Calculated properties

[MACE-MPA-0 (a learned potential that was trained on PBE), at its own relaxed structure and not DFT's] rock-salt EuS: enthalpy of formation = -2.16 eV atom⁻¹; vs experimental value: formation enthalpy = -106.7 kcal/mol, or -2.313 eV/atom (298 K)
[HSE06+D3] Ti2AlC MAX phase in P63/mmc: enthalpy of formation = -0.83 eV atom⁻¹
[BEEF-vdW] CdO in Fm-3m: enthalpy of formation = -1.07 eV atom⁻¹; vs experimental value: formation enthalpy = -61.7 kcal/mol (monteponite, 298 K)
[revPBE] C15 LuFe2 in Fd-3m: enthalpy of formation = -0.14 eV atom⁻¹
[B3LYP] orthorhombic O3PbSr in Pnma, No. 62: enthalpy of formation = -1.82 eV atom⁻¹; vs experimental value: formation enthalpy = -949.4 kJ/mol (powder, 298.15 K, isoperibol solution calorimetry in 6M HCl)
[r²SCAN0] LaNi12B6 in Cmc21: enthalpy of formation = -0.26 eV atom⁻¹
[DFT (PBE)] monoclinic F4MgSr in P2_1, No. 4: enthalpy of formation = -3.70 eV atom⁻¹
[PET-OMat (a learned potential that was trained on PBE), at its own relaxed structure and not DFT's] spinel Ni3S4: enthalpy of formation = -0.38 eV atom⁻¹; vs experimental value: formation enthalpy = -301.2 kJ/mol (298 K)
[revTPSS] Mg2GeSe4 in Pnma: enthalpy of formation = -0.93 eV atom⁻¹
[r²SCAN+rVV10] Heusler Co2MnSi in Fm-3m, No. 225: enthalpy of formation = -0.51 eV atom⁻¹; vs experimental value: formation enthalpy = -0.4394 eV/atom (powder, 298 K, high-temperature direct synthesis calorimetry)
[r²SCAN+D3] Cd2Re2O7 in Fd-3m: enthalpy of formation = -1.56 eV atom⁻¹
[PET-OMATPES (a learned potential that was trained on r²SCAN), at its own relaxed structure and not DFT's] AuCu3-type Al3U: enthalpy of formation = -0.25 eV atom⁻¹; vs experimental value: formation enthalpy = -27.3 kcal/mol, or -0.296 eV/atom (298 K)
[optB86b-vdW] trigonal Cd2Sb2Sr in P-3m1, No. 164: enthalpy of formation = -0.52 eV atom⁻¹
[RPBE] orthorhombic AsCuPbS3 in Pmn2_1, No. 31: enthalpy of formation = -0.28 eV atom⁻¹
[vdW-DF2] orthorhombic AlLa in Cmcm, No. 63: enthalpy of formation = -0.42 eV atom⁻¹
[MACE-MPA-0 (a learned potential that was trained on PBE), at its own relaxed structure and not DFT's] rhombohedral OTl2 in R-3m, No. 166: enthalpy of formation = -0.56 eV atom⁻¹; vs experimental value: formation enthalpy = -178.7 kJ/mol (298 K)